Computed values

| crystal | symmetry | case | theory | remark | result | lab value |
|---|---|---|---|---|---|---|
| sulfuryl dichloride | Fdd2 | - | rev-vdW-DF2 | doubtful: it relaxed to a cell whose proportions differ from the given one's by over 8% | hole effective mass (harmonic mean over directions) 6.082 m_e | - |
| KBiHfTiO6 | F-43m | - | PBEsol | doubtful | hole effective mass (harmonic mean over directions) 1.496 m_e | - |
| Sr2PI | R-3m | - | mBJ | doubtful | hole effective mass (harmonic mean over directions) 1.133 m_e | - |
| ScBN2 | Pmma | - | rev-vdW-DF2 | - | hole effective mass (harmonic mean over directions) 0.594 m_e | - |
| strontium palladium hydride (Sr2PdH4) | I4/mmm | - | PBEsol | - | hole effective mass (harmonic mean over directions) 1.027 m_e; Hill-averaged shear modulus G_H 23.08 GPa; Young's modulus (Voigt–Reuss–Hill average) 58.62 GPa; elastic constant C11 85.11 GPa; elastic constant C12 18.34 GPa | - |
| zinc metasilicate | R32 | (0001) in-plane biaxial strain of -1.5%, no out-of-plane cell relaxation | r2SCAN | doubtful | hole effective mass (harmonic mean over directions) 1.274 m_e | - |
| yttrium vanadium sulfide (YVS4) | I41/a | - | r2SCAN | - | hole effective mass (harmonic mean over directions) 1.357 m_e | - |
| C26H18N4Ni | Cmc21 | P = 4.5 GPa | r2SCAN+rVV10 | - | hole effective mass (harmonic mean over directions) 1.833 m_e | - |
| potassium aluminum selenide (KAlSe2) | I4/mcm | ε_biax = -1.2% in the (001) plane | r2SCAN | doubtful | hole effective mass (harmonic mean over directions) 0.807 m_e | - |
| Pb8Cd2SeS5Te4 | Cm | - | PBEsol | - | hole effective mass (harmonic mean over directions) 0.304 m_e | - |
| Cd5OTe4 | I-4m2 | -1.2% axial strain in the [001] direction | r2SCAN | - | hole effective mass (harmonic mean over directions) 0.784 m_e; strain energy E_s 0.377 meV/atom; σ_uniaxial (tensile > 0) -0.317 GPa | - |
| Sc2Se2Te | Immm | - | r2SCAN | - | hole effective mass (harmonic mean over directions) 0.256 m_e | - |
| C4H12Br4FeP | F-43m | P = 1 GPa | rVV10 | - | hole effective mass (harmonic mean over directions) 0.927 m_e; largest on-site spin moment 3.656 Bohr magnetons | - |
| kyanite (Al2SiO5) | - | -1.6% axial strain in the [100] direction | r2SCAN | - | hole effective mass (harmonic mean over directions) 2.507 m_e; strain energy E_s 2.855 meV/atom; σ_uniaxial (tensile > 0) -5.918 GPa | - |
| GeClBr | C2/m | at 2 GPa | GLLB-SC | doubtful | hole effective mass (harmonic mean over directions) 1.519 m_e | - |
| Cs2Mg2KTlTe4 | Cm | +4.5% shear deformation between [100] and [010] | PBEsol | - | hole effective mass (harmonic mean over directions) 0.671 m_e; strain energy E_s 3.065 meV/atom; tangential stress 0.535 GPa | - |
| AgAlSiTe4 | I-4 | +0.8% axial strain in the [001] direction | LAK | doubtful | hole effective mass (harmonic mean over directions) 1.028 m_e | - |
| InAl4AsPSb3 | P1 | P1 chemical order, 80% hetero-pairs | r2SCAN | doubtful | hole effective mass (harmonic mean over directions) 0.226 m_e | - |
| orthorhombic BeSiN2 | Pna21 | -1.5% biaxial strain in the (010) plane, other dimensions held | r2SCAN | - | hole effective mass (harmonic mean over directions) 0.758 m_e; strain energy E_s 7.771 meV/atom; average of the two in-plane principal stresses (tension taken as positive) -9.668 GPa | - |
| indium gallium tantalum oxide (InGaTa2O8) | Cm | - | LDA | - | hole effective mass (harmonic mean over directions) 3.024 m_e | - |
| bismuth orthoniobate | C2/c | - | LDA | - | hole effective mass (harmonic mean over directions) 0.714 m_e | - |
| lutetium orthoniobate | I41/amd | - | PBEsol | - | hole effective mass (harmonic mean over directions) 1.449 m_e; median of the optical transition energies 8.033 eV | - |
| NiCO3 | R-3c | - | r2SCAN | not the ground state | hole effective mass (harmonic mean over directions) 1.719 m_e; largest on-site spin moment 1.704 Bohr magnetons | ordered moment 1.9 μB (for Ni, at 4.5 K, by neutron diffraction, on a powder) |
| Mg4ZnSSe4 | P1 | -3% uniaxial strain along [001] | GLLB-SC | - | hole effective mass (harmonic mean over directions) 0.638 m_e | - |
| lanthanum gold oxide (LaAuO2) | Pnnm | - | optB88-vdW | doubtful | hole effective mass (harmonic mean over directions) 1.029 m_e | - |
| Na2SeCl2Br4 | I4/m | - | PBEsol | - | hole effective mass (harmonic mean over directions) 0.969 m_e | - |
| C6H6N2OSe2 | P21 | - | HSE06+D3(BJ) | doubtful | hole effective mass (harmonic mean over directions) 2.336 m_e | - |
| Na2LiWO3F3 | R3 | - | HLE16 | doubtful | hole effective mass (harmonic mean over directions) 7.677 m_e | - |
| cesium rubidium lithium bromide (CsRbLi2Br4) | Imm2 | +1.2% shear deformation between [100] and [010] | r2SCAN+D3(BJ) | doubtful | hole effective mass (harmonic mean over directions) 1.320 m_e | - |
| C6H7NO3 | P21/m | - | rVV10 | doubtful | hole effective mass (harmonic mean over directions) 2.616 m_e | - |
| potassium metatantalate | Pm-3m | ε_biax = +2% in the (110) plane | LDA | doubtful | hole effective mass (harmonic mean over directions) 1.431 m_e | - |
| C6H6In2F2O4 | P-1 | P = 1 GPa | AK13 | doubtful | hole effective mass (harmonic mean over directions) 3.049 m_e | - |